[r2SCAN] Au₂PdV₃ (space group C2/m, #12): volume = 15.4 Å³/atom
[r2SCAN+rVV10] Sc2Pd5Bi3 (space group P3m1): volume = 20.6 Å³/atom
[r2SCAN] Au₂CaSrAs₂ (space group Pmma, #51): volume = 23.6 Å³/atom
[r2SCAN] Fe₈Si (space group R3̄, #148): volume = 11.6 Å³/atom
[r2SCAN] WMo2N6 (space group Cmcm): volume = 9.5 Å³/atom
[r2SCAN] Fe₂Ta₃Si (space group C2/m, #12): volume = 14.4 Å³/atom
[r2SCAN+U] NH₄CuF₃ (space group Fdd2, #43): volume = 8.7 Å³/atom
[r2SCAN] Ti2WIn (space group P4/mmm): volume = 17.4 Å³/atom
[r2SCAN] Sc₄C₃ (space group I4̄3d, #220): volume = 13.3 Å³/atom
[r2SCAN] ZrSc₄N₂ (space group R3̄m, #166): volume = 17.4 Å³/atom
[r2SCAN] MoIn₂O₆ (space group P4₂/mnm, #136): volume = 12.3 Å³/atom
[HSE06] Y₂SrBa₃Sb₂O₁₂ (space group R3, #146): volume = 14.7 Å³/atom
[r2SCAN+rVV10] SnNiLa₂S₆ (space group Cc, #9): volume = 21.2 Å³/atom
[r2SCAN] Al₄NiCu₃Se₈ (space group P4̄, #81): volume = 21.6 Å³/atom
[HSE06] SiO₂ (space group Ia3̄d, #230): volume = 14.5 Å³/atom; vs expt.: SiO2 (P3221): volume 12.55 Å³/atom (diffraction)
[r2SCAN] MoTi₂N₄ (space group P6₃/mmc, #194): volume = 11.4 Å³/atom
[r2SCAN+D4] V₃CsSe₃ (space group P2₁/m, #11): volume = 25.2 Å³/atom
[r2SCAN] Ta₂Sn₄Hf₂O₁₃ (space group P1, #1): volume = 14.7 Å³/atom
[r2SCAN+rVV10] AlGa₂SbTe₆ (space group R3̄m, #166): volume = 28.9 Å³/atom
[r2SCAN] Nb₂MgO₄ (space group Pnnm, #58): volume = 11.2 Å³/atom
[r2SCAN+rVV10] Sn₂SiS₄ (space group P1̄, #2), NSP calculation: volume = 24.7 Å³/atom
[r2SCAN] Mn3Co4Ge (space group P4/mmm): volume = 11.5 Å³/atom
[r2SCAN+rVV10] VAlSeS₃ (space group P2₁/m, #11): volume = 19.1 Å³/atom
[r2SCAN+rVV10] PdGeAs₂ (space group P2₁2₁2₁, #19): volume = 18.7 Å³/atom